Simulation summary

Compound; Symmetry; System; Method; Remark; Result; expt.
ordered SnS1.75Se0.25; P3m1, No. 156; +2.4% biaxial strain in the (0001) plane; PBE+D3(BJ); -; volume per atom 23.4 Å3/atom; -
BaMnPAs; I4/mmm, No. 139; at 2 GPa; DFT (PBEsol); -; magnetization M 0.00 μB/atom; -
dhcp Al; P63/mmc; started as P63/mmc; DFT (r2SCAN); -; volume per atom 15.9 Å3/atom; Al (Fm-3m): volume = 16.60 Å³/atom (diffraction)
MgZnO2; Cm; +0.75% biaxial strain in the (001) plane; HSE06@PBE; -; calculated bandgap 3.67 eV; Mg0.5Zn0.5O (alloy): band gap = 4.5 eV (film, metastable solid solution)
NaInPI; R3m, No. 160; -; DFT (PBE); -; me* 0.37 mₑ; -
ordered InSb0.25P0.75; P-43m, No. 215; +2.4% biaxial strain in the (001) plane; PET-OMat-S (machine-learned potential); -; frequency of the lowest Γ-point optical mode (negative values denote imaginary frequencies) 53.17 1/cm; -
Bi2TaNb3Ge4Sb2; I4mm; -; r2SCAN+rVV10; -; calculated bandgap 0.00 eV; -
Chevrel-type LuMo6S8; -; +1.2% biaxial strain in the (0001) plane; DFT (LDA); -; "cell parameter a 8.996 Å; unit cell dimension c 11.05 Å; density ρ 6.476 g/cc; mean distance to the closest neighbouring atom 2.408 Å; shortest center-to-vertex distance in the S coordination polyhedron 2.382 Å; longest center-to-vertex distance in the S coordination polyhedron 2.592 Å"; unstrained LuMo6S8 (rhombohedral, R-3): a = 9.08, c = 11.15 Å (hexagonal axes)
In2NP; P3m1; +4.5% shear strain between [1-100] and [0001]; DFT (PBE); -; frequency of the lowest Γ-point optical mode (negative values denote imaginary frequencies) 59.67 1/cm; -
ScTlGe; F-43m; -; DFT (r2SCAN); -; "average DOS within approximately ±0.2 eV of the Fermi level 0.804 states/eV per atom; average Fermi velocity 4.461 10⁵ m/s"; -
TiMoN2; P-3m1, No. 164; on the lattice of ZrMoN2; DFT (r2SCAN); -; "average DOS within approximately ±0.2 eV of the Fermi level 0.398 states/eV per atom; average Fermi velocity 3.039 10⁵ m/s"; -
ordered AlAs0.25Sb0.75; Cmmm, No. 65; at 4 GPa; PET-OMat-S (machine-learned potential); -; volume per atom 20.2 Å3/atom; -
PtCu3; Pm-3m; -; DFT (PBEsol); doubtful; average Fermi velocity 5.463 10⁵ m/s; -
ordered Ta0.5Nb0.5Co3; P-6m2, No. 187; +3.6% uniaxial strain along [1-100]; DFT (PBEsol); -; "cell parameter a 5.222 Å; unit cell dimension c 4.062 Å; density ρ 11.13 g/cc; mean distance to the closest neighbouring atom 2.447 Å; shortest center-to-vertex distance in the Nb coordination polyhedron 2.524 Å; longest center-to-vertex distance in the Nb coordination polyhedron 2.620 Å"; -
HfMoN; P3m1; -; DFT (PBEsol); -; volume per atom 13.4 Å3/atom; -
ordered CdS0.5Se0.5; P3m1, No. 156; -0.5% biaxial strain in the (0001) plane; DFT (PBEsol); -; me* 0.07 mₑ; -